First-principles data

tetragonal ordered In0.5Al0.5P (space group P-4m2, #115), Si dopant on a P site
functional: the study of a defect (r2SCAN, along one configuration coordinate)
Huang–Rhys parameter S of the defect center: 7.2
RT width of the acceptor PL band: 0.28 eV

tetragonal MgNb2O6 (space group P-421m, #113)
functional: HSE
ΔEf: -2.79 eV per atom
measured: MgNb2O6 (Pbcn): formation enthalpy -2576 kJ/mol (powder, DSC heat of reaction of MgO with Nb2O5)

SrRhSi2 (space group P21/m)
functional: r²SCAN
total magnetic moment per atom: 0.00 μ_B/atom

CdInSbTe (space group R3m)
functional: r2SCAN+rVV10
ΔEf: -0.34 eV per atom

tetragonal Mg2ZrCu (space group I4/mmm, #139)
functional: r²SCAN
cell volume per atom: 19.1 Å³ per atom

trigonal SrAg2Se2 (space group P-3m1, #164)
functional: r2SCAN+rVV10
shear modulus: 19 GPa
Young modulus: 50 GPa

monoclinic Ge2V2O7 (space group C2/c, #15), neutral vanadium vacancy
functional: r2SCAN+U
vacancy-induced change in total magnetic moment: 1 μB

rhombohedral Y2(CN2)3 (space group R-3c, #167)
functional: HSE
calculated smallest direct gap: 5.34 eV
calculated band gap with SOC: 5.25 eV
ρ_calc: 2.77 g cm⁻³
energy relative to competing phases: -177 meV atom⁻¹

YZnAsO (space group P4/nmm), (102) surface
functional: r2SCAN+rVV10
surface energy: 0.92 J m-2

orthorhombic K2SnTe3 (space group Cmce, #64)
functional: r2SCAN+rVV10
total magnetic moment per atom: 0.00 μ_B/atom

Zr3Mn8Al (space group P3m1)
functional: r²SCAN
shear modulus: 67 GPa
Young modulus: 155 GPa

orthorhombic Cr2C (space group Pnnm, #58)
functional: GGA-PBEsol
ρ_calc: 6.76 g cm⁻³
energy relative to competing phases: 22 meV atom⁻¹
electronic density of states at the Fermi level N(EF): 0.87 per eV per atom

monoclinic La7LuTa8O8N16 (space group Cm, #8)
functional: HSE
cell volume per atom: 13.0 Å³ per atom

Zr9O2N4 (space group P-3c1), (11-23) surface
functional: r²SCAN
r2SCAN-calculated energy of nondissociative adsorption of H2: -0.43 eV

orthorhombic ThHf2N4 (space group Pnma, #62), neutral N vacancy
functional: r²SCAN
vacancy-induced change in total magnetic moment: 0.00 μB

orthorhombic ScPt2Si (space group Cmcm, #63), (1 3 0) surface plane
functional: r2SCAN+rVV10
WF: 4.45 eV